formula, symmetry, case, method, volume [Å³/atom], experimental value
orthorhombic ordered Sr0.25Ca0.75Te0.5S0.5, "Cmmm, orthorhombic", under biaxial strain of -0.75% in the (001) plane, DFT-r2SCAN, 28.9, -
VCr7, Pm-3, -, r2SCAN+rVV10, 11.6, -
Ti3TaNb2W3Al3, Cmm2, -, DFT-PBEsol, 16.1, -
B4P2AsSb, Amm2, at 2.5 GPa, GFN1-xTB (tight binding), 13.1, -
halite (ClNa), -, under biaxial strain of +0.8% in the (110) plane, DFT-r2SCAN, 22.0, "unstrained ClNa (Fm-3m): volume = 22.42 Å³/atom (295 K, diffraction)"
HgMg3SeTe3, P3m1, -, DFT-PBEsol, 31.8, -
cubic BeSe2, "Pa-3, cubic", -, r2SCAN+D3(BJ)-ATM, 17.2, -
tetragonal ScSiV, "P4/nmm, tetragonal", -, DFT-r2SCAN, 16.6, -
Y2AlSi2, Immm, -1% biaxial strain in the (001) plane, DFT-PBEsol, 19.6, unstrained Y2AlSi2 (Immm): volume = 20.17 Å³/atom (diffraction)
tetragonal Ta3W2Zr, "P4/mmm, tetragonal", -, DFT-HSE06, 18.0, -
tetragonal AuCu2SbSe4, "I-42m, tetragonal", -, DFT-r2SCAN, 24.0, -
trigonal Cd2Hg4STe5, "P3m1, trigonal", -, Stillinger-Weber (force field), 32.1, -